Simulation summary

tetragonal Ba2NbO6Zr in P4/mmm / MACE-MPA-0 (machine-learned potential) (remark: without LO-TO splitting) / maximum zone-center phonon frequency (no LO-TO splitting) 586 cm⁻¹
tetragonal InLiO in P4/mmm / DFT-LDA (remark: without LO-TO splitting) / maximum zone-center phonon frequency (no LO-TO splitting) 376 cm⁻¹
Rb2PdF6 in Fm-3m / r2SCAN meta-GGA (remark: without LO-TO splitting) / maximum zone-center phonon frequency (no LO-TO splitting) 597 cm⁻¹
rhombohedral Co3In2Te2 in R-3m / PET-OMat-S (machine-learned potential) (remark: without LO-TO splitting) / maximum zone-center phonon frequency (no LO-TO splitting) 314 cm⁻¹
cubic Cl6NbTi in Fm-3m / RPBE (remark: without LO-TO splitting) / maximum zone-center phonon frequency (no LO-TO splitting) 354 cm⁻¹
tetragonal CuO2Sn in P4mm / PBE+D3(BJ) (remark: without LO-TO splitting) / maximum zone-center phonon frequency (no LO-TO splitting) 530 cm⁻¹
orthorhombic O4SnZr in Cmmm / SevenNet-l3i5 (machine-learned potential) (remark: without LO-TO splitting) / maximum zone-center phonon frequency (no LO-TO splitting) 727 cm⁻¹
trigonal ordered In0.5Ga0.5P in P3m1, biaxial ε_∥ = -0.8%, (0001) plane / PBE+D3 (remark: without LO-TO splitting) / maximum zone-center phonon frequency (no LO-TO splitting) 355 cm⁻¹ [experiment: unstrained In0.5Ga0.5P (alloy, F-43m): highest zone-centre phonon = 372 cm⁻¹ (infrared transmission)]
orthorhombic MoSi6W2 in C222, biaxial ε_∥ = -2.4%, (100) plane / r2SCAN meta-GGA (remark: without LO-TO splitting) / maximum zone-center phonon frequency (no LO-TO splitting) 458 cm⁻¹
rhombohedral AgLiNbO6Ta in R3 / MACE-MPA-0 (machine-learned potential) (remark: without LO-TO splitting) / maximum zone-center phonon frequency (no LO-TO splitting) 865 cm⁻¹
tetragonal GaN3Y2 in I4/mmm / DFT (PBEsol) (remark: without LO-TO splitting) / maximum zone-center phonon frequency (no LO-TO splitting) 709 cm⁻¹
trigonal Hf3Nb2 in P3m1 / MACE-MPA-0 (machine-learned potential) (remark: without LO-TO splitting) / maximum zone-center phonon frequency (no LO-TO splitting) 150 cm⁻¹
WC-type niobium mononitride / PET-OMat-S (machine-learned potential) (remark: without LO-TO splitting) / maximum zone-center phonon frequency (no LO-TO splitting) 530 cm⁻¹
hcp ruthenium metal in P63/mmc / DFT (PBE) (remark: without LO-TO splitting) / maximum zone-center phonon frequency (no LO-TO splitting) 254 cm⁻¹
trigonal ordered CuGa0.5Al0.5O2 in P-3m1 / DFT-LDA (remark: without LO-TO splitting) / maximum zone-center phonon frequency (no LO-TO splitting) 799 cm⁻¹
trigonal ordered GaAs0.5Sb0.5 in P3m1 / r2SCAN meta-GGA (remark: without LO-TO splitting) / maximum zone-center phonon frequency (no LO-TO splitting) 253 cm⁻¹
AlGaAs2 in P-4m2, +1.6% biaxial strain in the (001) plane / DFT (PBEsol) (remark: without LO-TO splitting) / maximum zone-center phonon frequency (no LO-TO splitting) 374 cm⁻¹
CoPt2PdSi4 in Pm / PET-OMat-S (machine-learned potential) (remark: without LO-TO splitting) / maximum zone-center phonon frequency (no LO-TO splitting) 422 cm⁻¹
monoclinic As2Ga3P in Cm, +2% strain along [010], no Poisson relaxation / MACE-MPA-0 (machine-learned potential) (remark: without LO-TO splitting) / maximum zone-center phonon frequency (no LO-TO splitting) 324 cm⁻¹
trigonal CdPbSSe in P3m1, at the lattice parameters of CdHgSSe / PET-OMAD-S+D3(BJ) (machine-learned potential) (remark: without LO-TO splitting) / maximum zone-center phonon frequency (no LO-TO splitting) 340 cm⁻¹
SSeW, two-dimensional crystal, +0.75% in-plane biaxial strain / DFT (PBEsol) (remark: without LO-TO splitting) / maximum zone-center phonon frequency (no LO-TO splitting) 416 cm⁻¹
MgLi in Pm-3m, on the lattice of MgAu / PET-OMat-S (machine-learned potential) (remark: without LO-TO splitting) / maximum zone-center phonon frequency (no LO-TO splitting) 363 cm⁻¹
AgAu2N in P4/mmm / PET-OMat-S (machine-learned potential) (remark: without LO-TO splitting) / maximum zone-center phonon frequency (no LO-TO splitting) 472 cm⁻¹
tetragonal AgInO in P4/mmm / SevenNet-l3i5 (machine-learned potential) (remark: without LO-TO splitting) / maximum zone-center phonon frequency (no LO-TO splitting) 218 cm⁻¹